[PBE0] monoclinic hafnium dioxide [P21/c, monoclinic], nearest-neighbor Ca_Hf–Ta_Hf pair: trap level Et − Ev (−1/−2) = 5.41 eV, trap level Et − Ev (−2/−3) = 6.04 eV
[HSE06] Zn2TeSe [Cm], N on Te's site, site 2a at 0.43 0 0.8: trap level Et − Ev (0/−1) = 0.05 eV, trap depth Ec − Et (0/−1) = 2.05 eV
[HSE06] BeHgS2 [Pna21, orthorhombic], (1 1 0) surface, top layer HgS, then HgS, from the bulk band edges: ionization potential (IP) = 6.36 eV
[r²SCAN] beta-gallia, nearest-neighbor C_O–S_O pair (remark: the host may rearrange around C_O(+2)): binding energy of the complex (> 0 is attractive) for (C_O-S_O)^•• formed from C_O^•• + S_O^× = 0.58 eV
[HSE06] Mo0.125In0.875P [F-43m, cubic], random substitutional alloy: theoretical energy gap = 0.54 eV
[r²SCAN] wolframite indium orthotantalate [P2/c, monoclinic], (0 1 0) surface, top layer 2 O, then In, from the bulk band edges: EA = 2.99 eV
[r²SCAN] AlSc3O [Pm-3m, cubic], (1 1 0) surface, top layer half a plane of Sc, then ScAlO: vacuum work function = 2.82 eV
[r²SCAN+rVV10 with HSE06 band edges] stannic iodate (Sn(IO3)4) [P-1, triclinic], Li_i, in equilibrium with the phases into which the crystal would decompose (remark: further charges may be stable): formation energy with the Fermi level at midgap = 0.38 eV
[r²SCAN with HSE06 band edges] lanthanum oxysulphate (La2O2(SO4)) [C2/c, monoclinic], N_O, site 8f at 0.09 0.37 0.79: ZPL (e⁻ capture at q = 0) = 4.91 eV, lattice reorganization energy λ (e⁻ capture, initial q = 0) = 1.22 eV, average phonon energy for electron capture in charge state 0 = 84 meV, lower-bound Huang-Rhys factor for capture of an electron by the defect with charge 0 = 14.6, classical barrier for nonradiative electron capture in the 0 charge state = 2.80 eV, photoluminescence peak energy for radiative recombination of a conduction-band electron with the defect in charge state 0 = 3.69 eV
[HSE06] ordered Sn0.75Ge0.25O2 [Immm, orthorhombic], O_i: trap level Et − Ev (+1/0) = 0.82 eV, trap depth Ec − Et (+1/0) = 2.08 eV
[r²SCAN] Sb3O4Cl [P2/c, monoclinic], (1 1 0) surface, top layer Sb, then O, from the bulk band edges: EA = 2.66 eV
[r²SCAN] ZrBaN2 [P4/nmm, tetragonal]: cell volume per atom = 18.3 A^3/atom
[r²SCAN] hexagonal FeBaO3: μ0M = 0.62 T, spin polarization at the Fermi level = -100 %; vs measured: FeBaO3 (cubic perovskite, Pm-3m): saturation moment per atom 0.7 μB (powder, in a saturating field, magnetisation)
[r²SCAN+rVV10 with HSE06 band edges] 2H-tungsten(IV) selenide, Ir_W, in the growth that favours it most (remark: further charges may be stable): defect formation energy at the valence band maximum (q = +3) = 2.44 eV, defect formation energy at the valence band maximum (q = +2) = 2.01 eV, defect formation energy at the valence band maximum (q = +1) = 1.97 eV, defect formation energy at the valence band maximum (q = 0) = 2.65 eV, defect formation energy at the valence band maximum (q = -1) = 3.53 eV
[r²SCAN with HSE06 band edges] yttrium(III) fluoride (YF3) [P63/m, hexagonal], H_i, in the growth that favours it most: formation energy with the Fermi level at midgap = 1.82 eV
[r²SCAN] ordered ZnSe0.5S0.5 [P-4m2, tetragonal], V_Se^×, Se-rich: E_f = 3.83 eV